Simulation summary

RbNaS [P4/nmm, No. 129]; AM05; V/N: 28.0 Å3/atom [observed: volume 27.78 Å³/atom (diffraction)]
Nb2W3Mo4 [P-3m1, No. 164], +1% biaxial strain in the (0001) plane; r²SCAN; lowest ω_opt(Γ) (< 0 if imaginary): 119.2 1/cm
CuSnP2 [I-42d, No. 122]; r²SCAN; electronic DOS in a window of about ±0.2 eV centered on the Fermi energy: 0.494 states/eV per atom
Au3Cu5 [Cmmm], +2.4% biaxial strain in the (001) plane; HISS+SOC; V/N: 14.2 Å3/atom
AuMg3Zn2 [Amm2, No. 38]; r²SCAN; formation energy from the elements: -0.24 eV/atom
Sc4PTe4 [C2/m, No. 12]; PET-MAD-S 1.6 (machine-learned potential); polycrystalline shear modulus in the Voigt-Reuss-Hill approximation: 37.45 GPa; Hill Young's modulus E_H: 90.08 GPa; Hill-averaged Poisson ratio: 0.203; aggregate compressional wave velocity V_P: 4.437 km s⁻¹; shear sound speed (polycrystalline): 2.710 km s⁻¹; Θ_D (elastic): 300.4 K
TaW3Mo4 [Pmmm, No. 47]; rev-vdW-DF2; computed E_gap: 0.00 eV
MnZn2CoSe4 [P-42m, No. 111]; MACE-MPA-0 (machine-learned potential) (remark: doubtful: it relaxed to a cell whose proportions differ from the given one's by over 8%); shear sound speed (polycrystalline): 1.774 km s⁻¹; Θ_D (elastic): 205.2 K
CaGeF6 [Fm-3m, No. 225]; LDA (remark: doubtful); hole effective mass m_h* harmonically averaged over directions: 4.091 m0
Mo2WAl [Fm-3m]; PET-OMAD-S (machine-learned potential); compression modulus: 224 GPa
Y2CN2O2 [P6_3/mmc, No. 194]; SevenNet-l3i5 (machine-learned potential); V/N: 14.3 Å3/atom
Mg4STe3 [Pmn2_1, No. 31]; HSE06; unit-cell edge length a: 8.873 angstrom; cell parameter along the b axis: 7.676 angstrom; unit-cell parameter c: 7.186 angstrom; ρ_calc: 3.475 g/cc; mean distance to the closest neighbouring atom: 2.589 angstrom; mean separation ⟨d⟩ between sulfur and its 4 closest neighbors: 2.476 angstrom
BaCuSn2 [R-3m]; HSE06; electronic DOS in a window of about ±0.2 eV centered on the Fermi energy: 0.298 states/eV per atom; average v_F: 7.275 10⁵ m/s
K2N3I [P4/mbm, No. 127]; LDA (remark: doubtful: it includes the strain energy of another functional's geometry); formation energy from the elements: -0.98 eV/atom
MgTl2SiSe4 [I-42m, No. 121], +1% biaxial strain in the (001) plane; CAM-B3LYP; computed E_gap: 3.52 eV
TaW2Mo5 [I4/mmm]; PBEsol; electronic DOS in a window of about ±0.2 eV centered on the Fermi energy: 0.519 states/eV per atom; polycrystalline shear modulus in the Voigt-Reuss-Hill approximation: 121.8 GPa; Hill Young's modulus E_H: 319.6 GPa; C11: 492.4 GPa; C12: 179.0 GPa; C13: 179.6 GPa